Calculations on HgTe (F-43m) with DFT-LDA yield a bulk modulus of 47 GPa. In the lab, it shows a bulk modulus of 42.2 GPa (quoted from Landolt-Börnstein).
With HSE06@PBE, we obtain for the point defect As$_\text{N}$ (site 4 of 6) in monoclinic ordered Ga$_{0.5}$Al$_{0.5}$N (Cm, #8) (sublattice concentration 1/18) a theoretical widest gap near the Fermi level of 2.859 eV and a theoretical gap between filled and empty levels of 2.859 eV.
Calculations on orthorhombic AgTaS$_{3}$ (Pnma, #62) with DFT (PBEsol) yield a lattice constant a of 10.03 Å, a lattice constant b of 3.502 Å and a lattice constant c of 12.27 Å.
Calculations on the (11-20) surface of Sr2N (R-3m) (9.6 Å film) with DFT (PBE) yield a surface energy of 0.57 J/m².
Calculations on a neutral Nb vacancy in NbMo2 (P-3m1) (27-atom cell, Mo-rich) with r2SCAN meta-GGA yield a defect formation energy of 3.38 eV.
Calculations on monoclinic Ni$_{2}$Cu$_{3}$Al$_{5}$ (Cm, #8) with PW91 (remark: doubtful: it includes the strain energy of another functional's geometry) yield an energy of formation of -0.35 eV per atom.
With DFT (PBEsol), we obtain for the (100) surface of SrHfO3 (Pnma) (8.6 Å film) an electron affinity of 2.28 eV.
Calculations on a sheet of Ga6SeS5 with DFT (PBEsol) (remark: doubtful: it includes the strain energy of another functional's geometry) yield an energy of mixing from GaSe and GaS as such sheets of 2.038 meV/atom.